Calculated properties

1. 1T-SiTe2 (P-3m1), +2% uniaxial strain along [11-20]: DFT-LDA cell volume per atom 26.4 A^3/atom
2. monoclinic Pb2Tl2S3 (C2/m, monoclinic), under biaxial strain of +2% in the (001) plane: BEEF-vdW cell volume per atom 32.5 A^3/atom
3. hexagonal NiTiSi (P-62m, hexagonal): r2SCAN+rVV10 cell volume per atom 12.9 A^3/atom [experiment: NiTiSi (Pnma): volume = 13.19 Å³/atom (diffraction)]
4. hexagonal Sc2As (P-62m, hexagonal): LAK cell volume per atom 20.5 A^3/atom
5. FrAu3SeS (Cm): DFT (PBEsol) cell volume per atom 29.9 A^3/atom
6. Co2ZrGe2 (I4/mmm), +0.8% biaxial strain in the (110) plane: r2SCAN+rVV10 cell volume per atom 14.4 A^3/atom
7. tetragonal Pb5SSe3Te (I4mm, tetragonal), ε_[001] = -0.75%, uniaxial: PET-OMat-S (machine-learned potential) cell volume per atom 30.7 A^3/atom
8. orthorhombic NiNbTa (Cmmm, orthorhombic): N12 cell volume per atom 15.2 A^3/atom